Computed values

ordered Ba0.5Sr0.5HfO3 [Pmm2], (100)-plane biaxial strain: +1% by GGA-PBE → lattice parameter along the a axis 4.160 Å, length of lattice vector b 8.443 Å, cell length c 4.221 Å, mass per unit volume 7.593 g/cm^3, out-of-plane strain normal to (100) -0.468 %
Cr1 K1 O4 V1 [Pmmn] by r²SCAN → maximum site-projected spin moment 2.850 μ_B
Ga1 N6 Sc4 Y1 [Cm] by SevenNet-0+D3(BJ) (machine-learned potential) → incompressibility 210 GPa
F3 Li1 Mg1 [Cmcm] by GGA-PBE → conduction-band effective mass 0.61 m_e
Ru2FeSn [Fm-3m] by LDA → volume per atom 14.1 Å³/atom; vs expt.: volume 14.91 Å³/atom (diffraction)
Zr3O [P6322] by r²SCAN → density of states within about 0.2 eV of the Fermi energy 0.617 states/eV per atom
K3MnF5 [P4/mbm] by PBE+U → enthalpy of formation -2.86 eV/atom
Ge4 Pb1 Si2 Sn1 [I-4] by GFN1-xTB (tight binding) → volume per atom 26.1 Å³/atom
Al2 Ga1 N6 Sc3 [Amm2], (100)-plane biaxial strain: -2.4% by PET-OMat-S+D3(BJ) (machine-learned potential) → E_strained − E_unstrained 17.38 meV per atom, mean in-plane stress σ∥ (positive = tensile) -10.46 GPa
ordered Cd0.5Hg0.5S0.5Se0.5 [P3m1] by MACE-MPA-0 (machine-learned potential) → incompressibility 43 GPa
C2 Ge2 Si3 Ta1 [Pm] by GGA-PBEsol → density of states within about 0.2 eV of the Fermi energy 0.294 states/eV per atom
Mo4 Nb1 Ti1 [P2/m], pressure: 1.5 GPa by r²SCAN → largest Ti–ligand distance in the first coordination shell 3.143 Å, volume change -0.659 %
ordered Ga0.5Al0.5Sb [P3m1] by GGA-PBE → lattice parameter along the a axis 4.388 Å, cell length c 7.229 Å, mass per unit volume 4.686 g/cm^3, average nearest-neighbour interatomic distance 2.692 Å
Ce1 O6 Th2 [Immm], +0.8% axial strain in the [001] direction by GGA-PBEsol (remark: doubtful) → conduction-band effective mass 9.04 m_e
Cd3ZnSe4 [P21], +1% uniaxial strain along [001] by HSE06@PBE → calculated minimum vertical band gap 1.553 eV
Hf1 Mo1 N4 W2 [P-3m1], (10-10)-plane biaxial strain: +3% by r²SCAN → density of states within about 0.2 eV of the Fermi energy 0.354 states/eV per atom, E_strained − E_unstrained 39.91 meV per atom, mean in-plane stress σ∥ (positive = tensile) 19.79 GPa